{"formula": "Sc3Ir2Zn", "sg": "P4/mmm", "case": "(101) facet, 12.1 Å thick film", "xc": "r2SCAN+D3(BJ)-ATM", "DOS near E_F (about ±0.2 eV) [states/eV per atom]": 0.558}
{"formula": "CaMgSn", "sg": "P4/nmm", "case": "Sn-site Bi (Bi_Sn), sublattice concentration 1/8", "xc": "HSE", "remark": "doubtful: it includes the strain energy of another functional's geometry", "energy of substitution [eV]": -0.03}
{"formula": "K4Au7Ge2", "sg": "R-3m", "xc": "r²SCAN", "unit cell dimension a [angstrom]": 6.508, "cell parameter along the c axis [angstrom]": 28.04, "measured": "a = 6.411, c = 27.912 Å (diffraction)"}
{"formula": "Y6VO12", "sg": "R-3", "case": "neutral O vacancy (next to 4 Y), 38-atom cell, from the pure elements", "xc": "r²SCAN", "remark": "doubtful: the cell isn't fully relaxed", "formation enthalpy [eV]": -0.07}
{"formula": "TlFeF6", "sg": "R-3", "xc": "PBE0", "computed widest DOS gap near the Fermi level E_F [eV]": 4.894, "computed energy of the lowest unoccupied state relative to the highest occupied state [eV]": 4.894, "maximum local spin moment [Bohr magnetons]": 4.359}
{"formula": "HfTa2WC4", "sg": "Cm", "xc": "HSE", "ΔH_f [eV per atom]": -0.61}
{"formula": "In3BAs2Sb2", "sg": "Cm", "case": "(010) facet, 4.2 Å thick film", "xc": "r²SCAN", "electron affinity χ [eV]": 3.78}
{"formula": "HfZr4TiSi4", "sg": "P4/m", "case": "neutral B in an interstitial position (B_i), 30-atom cell, chemical potentials of the pure elements", "xc": "PET-OMAD-S (machine-learned potential)", "formation enthalpy [eV]": -0.70}
{"formula": "La3FeAu", "sg": "C2/m", "case": "(010) facet, 7.7 Å thick film", "xc": "HSE", "DOS near E_F (about ±0.2 eV) [states/eV per atom]": 0.717, "electron spin polarization in an energy window around E_F [%]": -2.50, "maximum local spin moment [Bohr magnetons]": 2.431}
{"formula": "Ga2AlIn3N6", "sg": "P1", "xc": "MACE-MPA-0+D3(BJ) (machine-learned potential)", "volume per atom [Å^3/atom]": 13.2}
{"formula": "cesium copper tribromide (CsCuBr3)", "sg": "C2221", "xc": "r2SCAN0", "remark": "doubtful: a missing or small moment may come from starting with too little spin, or none", "computed widest DOS gap near the Fermi level E_F [eV]": 3.792, "computed energy of the lowest unoccupied state relative to the highest occupied state [eV]": 1.122, "measured": "band gap = 1.8 eV (orthorhombic, face-sharing octahedral dimers, powder, 300 K, diffuse reflectance UV-Vis)"}
{"formula": "Ti5Ru8Al3", "sg": "P2/m", "case": "neutral Ru on the Al site (Ru_Al) (site 1 of 2), 32-atom supercell", "xc": "r²SCAN", "DOS near E_F (about ±0.4 eV) [states/eV per atom]": 0.422}
{"formula": "HfFeNiSi2", "sg": "I-4m2", "case": "(100) surface, 7.4 Å film", "xc": "HSE", "remark": "doubtful: it includes the strain energy of another functional's geometry", "surface energy γ [J m-2]": 2.05}
{"formula": "V2MoSe6", "sg": "P-1", "case": "Mo-site Ta (Ta_Mo), sublattice concentration 1/4", "xc": "SOGGA", "remark": "doubtful: it includes the strain energy of another functional's geometry", "energy of substitution [eV]": -0.47}
{"formula": "Co2GaGe", "sg": "Fm-3m", "xc": "r2SCAN-L", "DOS near E_F (about ±0.2 eV) [states/eV per atom]": 0.347, "average electron speed at the Fermi level [10⁵ m/s]": 5.615, "electron spin polarization in an energy window around E_F [%]": 33.20, "maximum local spin moment [Bohr magnetons]": 0.695}
{"formula": "Mg2Ga2S2Se3", "case": "two-dimensional crystal", "xc": "MVS", "computed widest DOS gap near the Fermi level E_F [eV]": 2.043, "computed energy of the lowest unoccupied state relative to the highest occupied state [eV]": 2.043}